First-principles data

rhombohedral HfN5Ti2V2 (space group R3m, no. 160), +1.6% biaxial strain in the (0001) plane
functional: GFN1-xTB (tight binding)
energy relative to the unstrained cell: 6.828 meV/atom
mean in-plane stress, positive in tension: 7.231 GPa

monoclinic AlB3N4 (space group Pm, no. 6), -1% uniaxial strain along [100]
functional: HSE06@PBE
calculated band gap: 4.20 eV

Al2MgO4 spinel (space group Fd-3m, no. 227), -1% biaxial strain in the (001) plane
functional: PET-OMat-S (machine-learned potential)
volume: 9.6 Å³ per atom
experiment: unstrained Al2MgO4 (Fd-3m): volume 9.87 Å³/atom (diffraction)

tetragonal As2BaPd2 (space group P4/mmm, no. 123)
functional: WC
density of states within about 0.2 eV of the Fermi level: 0.426 states/eV per atom

cubic CMg3Te (space group Pm-3m, no. 221)
functional: GW (G0W0 from PBE)
calculated band gap: 1.21 eV

Se2TeY2, 2D form
functional: r2SCAN meta-GGA
calculated band gap: 1.60 eV

wurtzite GaAs (space group P63mc)
functional: DFT-LDA
elastic constant C13: 34.35 GPa
elastic constant C33: 163.7 GPa
elastic constant C44: 35.37 GPa
Poisson's ratio (Hill average): 0.258
Vickers hardness (empirical estimate): 6.611 GPa
longitudinal speed of sound in a polycrystal: 4.997 km/s
experiment: GaAs (F-43m): microindentation hardness 720 kgf/mm²; GaAs (cubic, F-43m): longitudinal speed of sound 5.2 km/s; GaAs (sphalerite, F-43m): Poisson's ratio 0.29

Ir2NiCuAl4 (space group Cmmm), -1.2% uniaxial strain along [010]
functional: DFT-LDA
density of states within about 0.2 eV of the Fermi level: 0.275 states/eV per atom
energy relative to the unstrained cell: 0.645 meV/atom
uniaxial stress, positive in tension: -1.865 GPa

rhombohedral AlGaSb2 (space group R3m, no. 160), -1.5% uniaxial strain along [0001]
functional: DFT-LDA
energy relative to the unstrained cell: 2.000 meV/atom
uniaxial stress, positive in tension: -1.521 GPa

tetragonal GeO2 (space group I41/amd, no. 141)
functional: SevenNet-l3i5 (machine-learned potential)
energy relative to the Ima2 structure: 52.98 meV/atom

trigonal CHfNNb (space group P3m1, no. 156)
functional: PET-MAD-S 1.6 (machine-learned potential)
formation energy: -1.25 eV per atom

orthorhombic TaW2 (space group Fmmm, no. 69)
functional: PET-MAD-S 1.6 (machine-learned potential)
remark: without LO-TO splitting
highest zone-center phonon: 167 cm⁻¹

cubic CdCeNi4 (space group F-43m, no. 216), -0.75% uniaxial strain along [001]
functional: PET-OMat-S (machine-learned potential)
lowest optical phonon at the zone centre (negative if imaginary): 105.7 cm⁻¹

hexagonal Be2C2TaV (space group P-6m2, no. 187), -0.75% biaxial strain in the (10-10) plane
functional: DFT (PBEsol)
calculated band gap: 0.00 eV

In5GaN6 (space group P3m1), -3% uniaxial strain along [11-20], other dimensions held
functional: PET-OMat-S (machine-learned potential)
energy relative to the unstrained cell: 9.143 meV/atom
uniaxial stress, positive in tension: -6.495 GPa

orthorhombic CNTaW (space group Pmm2, no. 25)
functional: SevenNet-l3i5 (machine-learned potential)
bulk modulus: 308 GPa